Simulation summary

| Compound | Space group | Case | Functional | Result | experiment |
|---|---|---|---|---|---|
| bismuth antimonide (BiSb) | R3m, No. 160 | - | DFT-PBEsol | lattice parameter a 4.437 angstrom; length of lattice vector c 11.32 angstrom; D_calc 8.535 g/cm³; nearest-neighbor distance averaged over all atoms 3.007 angstrom; min. NN distance for Bi 3.007 angstrom | BiSb (R-3m): density 8.392 g/cm³ (284.15 K, specific gravity of Bi-Sb alloy) |
| Sc2AlN3 | I4/mmm | - | DFT-PBE | lattice parameter a 3.125 angstrom; length of lattice vector c 13.07 angstrom; D_calc 4.135 g/cm³; nearest-neighbor distance averaged over all atoms 2.103 angstrom; minimum distance from Al to its nearest neighbors 2.083 angstrom; longest Al–X distance (X = first-shell neighbor) 2.210 angstrom | - |
| ordered W0.5Mo0.5O3 | P21/m, No. 11 | -3% [001] uniaxial strain | DFT-PBE | lattice parameter a 6.766 angstrom; cell length b 5.374 angstrom; length of lattice vector c 6.503 angstrom; D_calc 5.470 g/cm³; nearest-neighbor distance averaged over all atoms 1.821 angstrom; minimum distance from O to its nearest neighbors 1.728 angstrom | - |
| Zr3CN2 | Immm, No. 71 | +2% [001] uniaxial strain | DFT-PBEsol | lattice parameter a 3.223 angstrom; cell length b 4.569 angstrom; length of lattice vector c 9.930 angstrom; D_calc 7.124 g/cm³; nearest-neighbor distance averaged over all atoms 2.284 angstrom; minimum distance from N to its nearest neighbors 2.284 angstrom | - |
| MoSSe | P-6m2, No. 187 | +2% [11-20] uniaxial strain | rev-vdW-DF2 | lattice parameter a 3.237 angstrom; length of lattice vector c 12.63 angstrom; D_calc 5.925 g/cm³; nearest-neighbor distance averaged over all atoms 2.470 angstrom; minimum distance from S to its nearest neighbors 2.419 angstrom; longest S–X distance (X = first-shell neighbor) 2.437 angstrom | - |
| Au-Ag-Pb compound Au2AgPb | P-6m2, No. 187 | under an applied pressure of 0.5 GPa | DFT (LDA) | lattice parameter a 4.257 angstrom; D_calc 13.60 g/cm³; nearest-neighbor distance averaged over all atoms 2.744 angstrom; avg. NN distance at the Pb site (6 neighbors) 2.855 angstrom | - |
| B2 MgAg | Pm-3m | - | DFT-PBE | lattice parameter a 3.334 angstrom; D_calc 5.924 g/cm³; nearest-neighbor distance averaged over all atoms 2.887 angstrom | a = 3.287 Å (CsCl type (B2)), density 6.033 g/cm³ (beta', single crystal, 300 K) |
| cobalt nickel zinc fluoride (CoNiZnF6) | P42nm, No. 102 | - | PBE+U | lattice parameter a 4.752 angstrom; length of lattice vector c 9.503 angstrom | - |
| ordered Hf0.25Zr0.75O2 | I-42m, No. 121 | +0.5% [110] uniaxial strain | DFT-PBEsol | lattice parameter a 5.065 angstrom; length of lattice vector c 10.33 angstrom; D_calc 7.272 g/cm³; nearest-neighbor distance averaged over all atoms 2.068 angstrom; minimum distance from Zr to its nearest neighbors 2.072 angstrom; longest Zr–X distance (X = first-shell neighbor) 2.085 angstrom | - |
| cadmium manganese rhodium oxide (CdMn3Rh8O16) | P-4m2, No. 115 | - | PBE+U | lattice parameter a 6.199 angstrom; length of lattice vector c 8.774 angstrom | - |
| Ba2Zr6BCl17 | I4/m, No. 87 | under an applied pressure of 0.5 GPa | DFT-PBEsol | lattice parameter a 11.37 angstrom; length of lattice vector c 9.826 angstrom; D_calc 3.753 g/cm³; nearest-neighbor distance averaged over all atoms 2.525 angstrom; minimum distance from B to its nearest neighbors 2.280 angstrom; longest B–X distance (X = first-shell neighbor) 2.304 angstrom | Ba2Zr6BCl17 (I4/m) at ambient pressure: a = 11.473, c = 9.881 Å (diffraction) |
| molybdenum tantalum niobium carbide (MoTa2NbC4) | Pmm2, No. 25 | under an applied pressure of 5 GPa | DFT-r2SCAN | lattice parameter a 2.996 angstrom; cell length b 5.695 angstrom; length of lattice vector c 5.193 angstrom; D_calc 11.22 g/cm³; nearest-neighbor distance averaged over all atoms 2.214 angstrom; avg. NN distance at the Ta site (6 neighbors) 2.248 angstrom | - |